Calculations on Al18O32Zn5 (#160) with HSE06 yield a theoretical least direct gap of 5.99 eV, a density of 4.22 g/cm³ and an energy above competing phases of 46 meV/atom.
With HSE06, we obtain for Cd2O3Zn (#44) a theoretical least direct gap of 1.27 eV, a density of 6.37 g/cm³ and an energy above competing phases of 40 meV/atom.
Calculations on Cs6F7O11SbTe5 (#1) with HSE06 yield a theoretical least direct gap of 4.95 eV and a theoretical band gap with spin-orbit coupling of 4.91 eV.
With HSE06+D3, we obtain for B3 BeS a theoretical least direct gap of 6.85 eV, a density of 2.47 g/cm³ and an energy above competing phases of -1215 meV/atom. In experiments on BeS (F-43m), the density is 2.36 g/cm³ (ZnS type).
Calculations on Ag2BaS4Sn (#23) with HSE06 yield a theoretical least direct gap of 1.87 eV and a theoretical band gap with spin-orbit coupling of 1.32 eV. Measurements on it find a band gap of 1.77 eV (orthorhombic, single crystal).
Calculations on AgLi5O4 (#70) with r²SCAN yield a theoretical least direct gap of 1.94 eV.
With HSE06, we obtain for CsPd2S3 (#166) a theoretical least direct gap of 1.82 eV.
Calculations on Mg3N6W2 (#12) with HSE06 yield a theoretical least direct gap of 2.08 eV.
With HSEsol, we obtain for HfO12Sn4Zr3 (#1) a theoretical least direct gap of 2.81 eV, a density of 6.79 g/cm³ and an energy above competing phases of 48 meV/atom.
With HSE06, we obtain for PbMg(BO3)2 (R-3) a theoretical least direct gap of 3.84 eV and a theoretical band gap with spin-orbit coupling of 3.60 eV.
With r2SCAN+U, we obtain for Ba2VF6 (P21/c) a theoretical least direct gap of 2.99 eV.
Calculations on Ge4Se3Te (#31) with HSE06 yield a theoretical least direct gap of 0.94 eV and a theoretical band gap with spin-orbit coupling of 0.82 eV.
Calculations on BeHg2S4Zn (#82) with HSE06 yield a theoretical least direct gap of 2.07 eV and a theoretical band gap with spin-orbit coupling of 2.06 eV.
With HSE06, we obtain for Ag2CaGeS4 (#121) a theoretical least direct gap of 2.53 eV.
With r2SCAN+U, we obtain for Cd2O7Ta2 (#227) a theoretical least direct gap of 3.08 eV.
Calculations on Bi2O3 (#227) with HSE06 yield a theoretical least direct gap of 4.11 eV. As measured, Bi2O3 (β, tetragonal, P-421c) has a band gap of 2.58 eV.
With r2SCAN+rVV10, we obtain for O9Ti4Tl2 (#2) a theoretical least direct gap of 3.10 eV.
Calculations on As2FeO7Rb (#14) with r2SCAN+U yield a theoretical least direct gap of 3.04 eV.
With HSE06, we obtain for CsI5Th2 (#57) a theoretical least direct gap of 0.63 eV.
With HSE06, we obtain for AlBa2O6Ta (#225) a theoretical least direct gap of 5.17 eV and a theoretical band gap with spin-orbit coupling of 5.07 eV.
Calculations on O10Ru2Ta3 (#136) with r2SCANh yield a theoretical least direct gap of 1.08 eV, a density of 8.90 g/cm³ and an energy above competing phases of 20 meV/atom.
Calculations on Al4C4Th (#164) with HSE06 yield a theoretical least direct gap of 0.99 eV and a theoretical band gap with spin-orbit coupling of 0.35 eV.
With HSE06, we obtain for CuFeS2 (#26) a theoretical least direct gap of 1.61 eV. As measured, CuFeS2 (I-42d) has a smallest direct gap of 0.76 eV (film, spectroscopic ellipsometry).
With r²SCAN, we obtain for NbO7ScY2 (#74) a theoretical least direct gap of 3.02 eV.